First-principles data

At the r2SCAN meta-GGA level, SbSc2 in No. 129 shows a volume of 23.2 Å³ per atom. Measurements on it find a volume of 23.09 Å³/atom (293 K, diffraction). At the WC level, Rh2ZnZr in No. 225 (cell parameters taken from TiRh2Zn) shows a density of states within about 0.2 eV of the Fermi level of 0.195 states/eV per atom and a mean Fermi velocity of 5.248 10⁵ m/s. According to r2SCAN meta-GGA, MgP2 in No. 33 has a density of 2.067 g/cm³, a mean distance to the nearest neighbour of 2.296 Å, a lattice constant b of 5.370 Å, a lattice constant c of 5.242 Å and a mean distance from the Mg site to its 4 nearest neighbours of 2.570 Å. At the r2SCAN meta-GGA level, HfSnGe2O8 in Pmmm shows a lowest optical phonon at the zone centre (negative if imaginary) of 88.25 cm⁻¹. According to GGA-PBEsol, antiperovskite CNi3Zn has a lowest optical phonon at the zone centre (negative if imaginary) of 147.5 cm⁻¹. At the PBEsol+DMFT level, AlCo3GaSr in No. 194 shows a computed band gap of 0.00 eV. According to GGA-PBEsol, AlCrGa3 in No. 166 (remark: doubtful: the cell and its end members may not have kept one structure) has an energy of mixing from CrGa4 and CrAl4 in the Im-3m structure of -8.632 meV/atom. According to GGA-PBEsol, rhombohedral KNbO3 in R3m (+1.5% shear strain between [11-20] and [1-100]) (remark: without LO-TO splitting) has a top optical phonon of 569 cm⁻¹. Measurements on unstrained KNbO3 (R3m) find a highest zone-centre phonon of 600 cm⁻¹ (A1(TO) frequency). At the PET-MAD-S 1.6 (machine-learned potential) level, CN5Ti6 in No. 162 shows a volume of 9.6 Å³ per atom. At the r2SCAN meta-GGA level, CCdZr3 in No. 221 shows an electron-phonon coupling constant λ of 0.359 and an electrons' mean free path at 300 K of 5.024 nm. According to PET-OMAD-S (machine-learned potential), PbSnSe2 in P4/mmm (+1.6% biaxial strain in the (001) plane, other dimensions held) (remark: without LO-TO splitting) has a top optical phonon of 91 cm⁻¹. At the r2SCAN meta-GGA level, InS6Sc3Tl2 in No. 12 shows a density of 5.099 g/cm³, a mean distance to the nearest neighbour of 2.743 Å, a lattice constant a of 6.552 Å, a lattice constant b of 11.35 Å, a lattice constant c of 7.767 Å and a β of the conventional cell of 106.3 °. At the r2SCAN+SOC level, Cl3K2Tl in No. 71 shows a computed band gap of 3.89 eV. At the GGA-PBEsol level, La2ScAg in P4mm shows a volume of 26.6 Å³ per atom. At the HSE06 hybrid DFT level, NbW4Zr in No. 216 (remark: doubtful: it includes the strain energy of another functional's geometry) shows an energy of formation of -0.04 eV per atom. At the r2SCAN meta-GGA level, AlAs2B in No. 115 (biaxial ε∥ = -1.5%, (001) plane) shows a lowest optical phonon at the zone centre (negative if imaginary) of 82.23 cm⁻¹. At the r2SCAN meta-GGA level, CPbV2 in No. 194 (remark: without LO-TO splitting) shows a top optical phonon of 675 cm⁻¹. At the r2SCAN meta-GGA level, Al2Se5 in No. 87 (biaxial ε∥ = -1%, (001) plane) shows a volume of 24.8 Å³ per atom. At the RS-DDH level, ordered Ba0.5Sr0.5O2 in No. 65 (biaxial ε∥ = +0.5%, (100) plane) shows a computed smallest direct gap of 5.491 eV. At the r2SCAN meta-GGA level, FSeZn in No. 5 (biaxial ε∥ = +2.4%, (001) plane) (remark: without LO-TO splitting) shows a top optical phonon of 505 cm⁻¹. According to evGW0@r2SCAN, Sc2AlN3 in C2/c has a computed smallest direct gap of 2.867 eV. At the PET-OMAD-S (machine-learned potential) level, Ag2Ga2LaSr in No. 164 (uniaxial strain ε = +1.2% along [11-20]) shows a lowest optical phonon at the zone centre (negative if imaginary) of 70.15 cm⁻¹. At the HSE06 hybrid DFT level, N2Zr3 in No. 167 shows a density of states within about 0.2 eV of the Fermi level of 0.325 states/eV per atom. According to GGA-PBEsol, CN3Ti2V2 in No. 65 has a bulk modulus of 308 GPa.